{"compound": "AlBAs2(110) slab", "space_group": "C2/m, no. 12", "system": "10.5 Å thick film", "method": "DFT-PBE", "electron work function [eV]": 4.74}
{"compound": "Mo", "space_group": "Im-3m", "system": "(001) surface, 6.3 Å film", "method": "DFT-PBE", "avg. NN distance rNN [angstrom]": 2.612, "slab thickness between the outermost nuclei [angstrom]": 4.421, "minimum interatomic distance [angstrom]": 2.612}
{"compound": "CoNiGeSi3", "system": "(11-20) film, about 8 Å thick, with Pt for the outermost Co", "method": "DFT-PBE", "electronic DOS in a window of about ±0.2 eV centered on the Fermi energy [states/eV per atom]": 0.195}
{"compound": "Al2InSb3", "space_group": "P3m1, no. 156", "method": "DFT-PBEsol", "lattice parameter along the a axis [angstrom]": 4.430, "lattice parameter c [angstrom]": 21.89}
{"compound": "zincblende AlAs", "space_group": "F-43m, no. 216", "observed": "band gap 2.16 eV", "method": "r²SCAN+D3(BJ)", "calculated largest energy gap near the Fermi level [eV]": 1.851, "calculated energy gap between occupied and unoccupied states [eV]": 1.851}
{"compound": "defect chalcopyrite Al2CdS4", "observed": "volume 22.82 Å³/atom (diffraction)", "method": "DFT-PBEsol", "V/N [Å3/atom]": 22.1}
{"compound": "zincblende SiC(110) slab", "system": "15.5-Å-thick slab passivated with hydrogen", "observed": "bulk SiC (cubic, F-43m): smallest direct gap 6.0 eV (300 K)", "method": "DFT (LDA)", "calculated direct gap Eg,dir [eV]": 1.642}
{"compound": "rocksalt SnP", "space_group": "Fm-3m, no. 225", "system": "germanium on the phosphorus site (Ge(P)), 1 out of 16", "method": "MS2", "electronic DOS in a window of about ±0.4 eV centered on the Fermi energy [states/eV per atom]": 0.318}
{"compound": "GaIn3Se4", "space_group": "Cm, no. 8", "system": "two-dimensional (2D) nanosheet, 1-layer", "method": "DFT (LDA)", "remark": "doubtful", "E_vac − E_VBM [eV]": 5.90}
{"compound": "MoTaN2", "space_group": "P3m1, no. 156", "method": "PET-OMAD-S (machine-learned potential)", "bulk elastic modulus [GPa]": 332}
{"compound": "PbInPd6", "space_group": "P4/mmm, no. 123", "method": "DFT-PBE", "V/N [Å3/atom]": 17.1}
{"compound": "Al4P3N", "space_group": "P-43m", "method": "mBJ", "calculated largest energy gap near the Fermi level [eV]": 1.321, "calculated energy gap between occupied and unoccupied states [eV]": 1.321}
{"compound": "CSi3", "space_group": "R3m", "system": "(11-20) surface, 6.6 Å film", "method": "Tersoff (force field)", "E_surf [J/m²]": 1.24}
{"compound": "CdHgZn3S5", "space_group": "R3m", "method": "DFT-PBEsol", "V/N [Å3/atom]": 21.5}
{"compound": "InAlGa2O6", "space_group": "Cm, no. 8", "method": "DFT-PBEsol", "ρ_calc [g/cm^3]": 5.585, "avg. NN distance rNN [angstrom]": 1.858, "lattice parameter along the a axis [angstrom]": 12.53, "unit-cell parameter b [angstrom]": 3.110, "lattice parameter c [angstrom]": 5.904, "angle β between the conventional lattice vectors a and c [degrees]": 102.9}
{"compound": "Ca2CuO2Br2", "system": "sheet", "method": "DFT-PBEsol", "lattice parameter along the a axis [angstrom]": 3.816, "vertical height h between the lowest and highest atoms [angstrom]": 5.952}